DFT results

trigonal ordered Ga0.5Al0.5P (P3m1, trigonal), -2% isotropic strain within the (0001) plane; PBEsol; cell parameter a 3.769 Å; length of lattice vector c 6.393 Å; volumetric mass density 3.349 g cm⁻³; avg. NN distance r_NN 2.330 Å; shortest bond length from Ga to its first coordination sphere 2.329 Å; largest Ga–ligand distance in the first coordination shell 2.355 Å
tetragonal NbRu2Pt (P4/mmm, tetragonal); r2SCAN; cell parameter a 3.920 Å; length of lattice vector c 3.852 Å; volumetric mass density 13.75 g cm⁻³; avg. NN distance r_NN 2.748 Å
hexagonal Fe5Si (P-62m, hexagonal), +1% isotropic strain within the (0001) plane; PBEsol; cell parameter a 4.266 Å; length of lattice vector c 3.939 Å; volumetric mass density 8.221 g cm⁻³; avg. NN distance r_NN 2.427 Å; shortest bond length from Si to its first coordination sphere 2.425 Å; largest Si–ligand distance in the first coordination shell 2.463 Å
tetragonal WPd3Cu2 (P4/mmm, tetragonal); r2SCAN; cell parameter a 2.774 Å; length of lattice vector c 10.80 Å; volumetric mass density 12.60 g cm⁻³; avg. NN distance r_NN 2.638 Å; shortest bond length from Pd to its first coordination sphere 2.595 Å; largest Pd–ligand distance in the first coordination shell 2.774 Å
monoclinic Mg2TaN3 (C2/m, monoclinic); r2SCAN; cell parameter a 5.350 Å; lattice parameter b 9.251 Å; length of lattice vector c 5.351 Å; volumetric mass density 7.232 g cm⁻³; avg. NN distance r_NN 2.127 Å; angle β between the conventional lattice vectors a and c 109.6 °
LaZn2GeC (Cmcm); r2SCAN; cell parameter a 3.950 Å; lattice parameter b 12.16 Å; length of lattice vector c 7.298 Å; volumetric mass density 6.711 g cm⁻³; avg. NN distance r_NN 2.243 Å; shortest bond length from C to its first coordination sphere 1.965 Å
tetragonal CoCuIn (I4mm, tetragonal), at 8 gigapascals; r2SCAN; cell parameter a 2.990 Å; length of lattice vector c 8.842 Å; volumetric mass density 9.970 g cm⁻³; avg. NN distance r_NN 2.512 Å
monoclinic Sc4SnAsTe2 (P2/m, monoclinic); r2SCAN; cell parameter a 7.098 Å; lattice parameter b 4.071 Å; length of lattice vector c 7.136 Å; volumetric mass density 5.360 g cm⁻³; avg. NN distance r_NN 2.833 Å; angle β between the conventional lattice vectors a and c 109.2 °
monoclinic PtTeSe4 (C2/m, monoclinic); rVV10; cell parameter a 11.91 Å; lattice parameter b 3.886 Å; length of lattice vector c 6.796 Å; volumetric mass density 6.881 g cm⁻³; avg. NN distance r_NN 2.631 Å; angle β between the conventional lattice vectors a and c 101.6 °
HfSnPt2Se8 (P2/m); r2SCAN+rVV10; cell parameter a 6.391 Å; lattice parameter b 3.762 Å; length of lattice vector c 11.88 Å; volumetric mass density 7.666 g cm⁻³; avg. NN distance r_NN 2.560 Å; angle β between the conventional lattice vectors a and c 90.00 °
LaFeSi3 (I4mm), -4.5% uniaxial strain along [110]; r2SCAN; cell parameter a 4.089 Å; length of lattice vector c 9.884 Å; volumetric mass density 5.616 g cm⁻³; avg. NN distance r_NN 2.395 Å; shortest bond length from Fe to its first coordination sphere 2.267 Å; largest Fe–ligand distance in the first coordination shell 2.271 Å
hexagonal Fe3Ge, +1.2% uniaxial strain parallel to [0001]; PBEsol; cell parameter a 5.062 Å; length of lattice vector c 4.211 Å; volumetric mass density 8.536 g cm⁻³; avg. NN distance r_NN 2.486 Å; shortest bond length from Ge to its first coordination sphere 2.531 Å; largest Ge–ligand distance in the first coordination shell 2.583 Å [observed: unstrained Fe3Ge (DO19 (Ni3Sn type), P63/mmc): a = 5.174, c = 4.222 Å (powder, X-ray diffraction)]
orthorhombic LaLuO3 (Pnma, orthorhombic), -1.2% isotropic strain within the (100) plane; r2SCAN; cell parameter a 6.079 Å; lattice parameter b 8.286 Å; length of lattice vector c 5.756 Å; volumetric mass density 8.291 g cm⁻³; avg. NN distance r_NN 2.232 Å; shortest bond length from O to its first coordination sphere 2.200 Å
rhombohedral Pd3Si4 (R-3m, rhombohedral), +1.2% isotropic strain within the (0001) plane; r2SCAN; cell parameter a 3.844 Å; length of lattice vector c 26.21 Å; volumetric mass density 6.408 g cm⁻³; avg. NN distance r_NN 2.485 Å; shortest bond length from Si to its first coordination sphere 2.434 Å; largest Si–ligand distance in the first coordination shell 2.626 Å
NpI3, sheet; PBEsol; cell parameter a 4.143 Å; lattice parameter b 9.735 Å; avg. NN distance r_NN 3.121 Å; thickness between the outermost atoms 4.947 Å
V3Se4 (P-1), -1.5% uniaxial strain along [001]; PBEsol; cell parameter a 3.327 Å; lattice parameter b 5.977 Å; length of lattice vector c 6.769 Å; volumetric mass density 6.580 g cm⁻³; avg. NN distance r_NN 2.452 Å; shortest bond length from V to its first coordination sphere 2.408 Å
orthorhombic ordered In0.75Al0.25Sb0.25P0.5As0.25 (Ima2, orthorhombic), -1% isotropic strain within the (001) plane; HSE06; cell parameter a 8.382 Å; lattice parameter b 8.431 Å; length of lattice vector c 12.13 Å; volumetric mass density 4.880 g cm⁻³; avg. NN distance r_NN 2.536 Å; shortest bond length from Al to its first coordination sphere 2.437 Å
trigonal Al2TeO6 (P-31m, trigonal), +1.5% isotropic strain within the (11-20) plane; HSE06; cell parameter a 4.794 Å; length of lattice vector c 4.290 Å; volumetric mass density 5.465 g cm⁻³; avg. NN distance r_NN 1.890 Å; shortest bond length from Al to its first coordination sphere 1.880 Å; largest Al–ligand distance in the first coordination shell 1.913 Å
tetragonal Pu2Pd2In (P4/mbm, tetragonal); PBEsol (remark: not the ground state); cell parameter a 7.430 Å; volumetric mass density 12.55 g cm⁻³; avg. NN distance r_NN 2.821 Å
cubic ZrFeCo4 (F-43m, cubic); r2SCAN; cell parameter a 6.733 Å; volumetric mass density 8.332 g cm⁻³; avg. NN distance r_NN 2.513 Å
tetragonal V3Ir2 (P4/mmm, tetragonal); r2SCAN; cell parameter a 2.817 Å; volumetric mass density 13.12 g cm⁻³; avg. NN distance r_NN 2.604 Å
monoclinic NbMoCo (Cm, monoclinic), at 7.5 gigapascals; r2SCAN; cell parameter a 8.006 Å; lattice parameter b 7.377 Å; length of lattice vector c 6.114 Å; volumetric mass density 9.660 g cm⁻³; avg. NN distance r_NN 2.521 Å; shortest bond length from Mo to its first coordination sphere 2.422 Å
trigonal Pb3Sn3S4Se2 (P3m1, trigonal); r2SCAN (remark: doubtful: the cells may differ in a second way, such as a distortion that only some of them made, so their differences needn't come from the stated change); cell parameter a 4.208 Å; length of lattice vector c 20.86 Å; volumetric mass density 6.562 g cm⁻³; avg. NN distance r_NN 2.897 Å; shortest bond length from Pb to its first coordination sphere 2.894 Å; largest Pb–ligand distance in the first coordination shell 3.104 Å
tetragonal AgCu2Cl4 (P-42m, tetragonal), at 2 gigapascals; r2SCAN; cell parameter a 5.149 Å; length of lattice vector c 5.753 Å; volumetric mass density 4.102 g cm⁻³; avg. NN distance r_NN 2.299 Å; shortest bond length from Cl to its first coordination sphere 2.264 Å; largest Cl–ligand distance in the first coordination shell 2.505 Å
rhombohedral Zn7S5SeTe (R3m, rhombohedral); r2SCAN; cell parameter a 3.911 Å; length of lattice vector c 67.31 Å; volumetric mass density 4.606 g cm⁻³; avg. NN distance r_NN 2.361 Å
monoclinic Ti2IrAl5 (C2/m, monoclinic); r2SCAN; cell parameter a 9.630 Å; lattice parameter b 5.629 Å; length of lattice vector c 5.498 Å; volumetric mass density 5.738 g cm⁻³; avg. NN distance r_NN 2.749 Å; angle β between the conventional lattice vectors a and c 124.8 °
tetragonal ZrPd5Ga (P4/mmm, tetragonal), +2% uniaxial strain parallel to [001]; r2SCAN; cell parameter a 3.989 Å; length of lattice vector c 7.117 Å; volumetric mass density 10.16 g cm⁻³; avg. NN distance r_NN 2.611 Å; shortest bond length from Ga to its first coordination sphere 2.526 Å; largest Ga–ligand distance in the first coordination shell 2.526 Å
Pt4Al5In (Cm); r2SCAN; cell parameter a 12.91 Å; lattice parameter b 4.249 Å; length of lattice vector c 7.392 Å; volumetric mass density 10.29 g cm⁻³; avg. NN distance r_NN 2.551 Å; angle β between the conventional lattice vectors a and c 124.9 °
cubic MoFe4Au (F-43m, cubic); PBEsol (remark: doubtful); cell parameter a 6.646 Å; volumetric mass density 11.68 g cm⁻³; avg. NN distance r_NN 2.483 Å; shortest bond length from Au to its first coordination sphere 2.756 Å; largest Au–ligand distance in the first coordination shell 2.878 Å
BaSrRu2O6 (P63/mmc), at 2 GPa; r2SCAN; cell parameter a 5.648 Å; length of lattice vector c 9.346 Å; volumetric mass density 6.728 g cm⁻³; avg. NN distance r_NN 2.147 Å; shortest bond length from O to its first coordination sphere 1.969 Å; largest O–ligand distance in the first coordination shell 1.992 Å
tetragonal Ga2Al4P3Sb3 (P-4m2, tetragonal), -3.6% isotropic strain within the (001) plane; HSE06; cell parameter a 3.954 Å; length of lattice vector c 18.04 Å; volumetric mass density 4.155 g cm⁻³; avg. NN distance r_NN 2.436 Å; shortest bond length from Ga to its first coordination sphere 2.391 Å; largest Ga–ligand distance in the first coordination shell 2.576 Å
monoclinic C10H10Cl4N2Pt (C2/m, monoclinic), at 6 gigapascals; r2SCAN+D3(BJ); cell parameter a 9.274 Å; lattice parameter b 11.20 Å; length of lattice vector c 6.561 Å; volumetric mass density 3.175 g cm⁻³; avg. NN distance r_NN 1.314 Å; shortest bond length from H to its first coordination sphere 1.028 Å [observed: C10H10Cl4N2Pt (C2/m): b = 11.695 Å (single crystal, 173 K, single-crystal X-ray diffraction, on the paper's own axes)]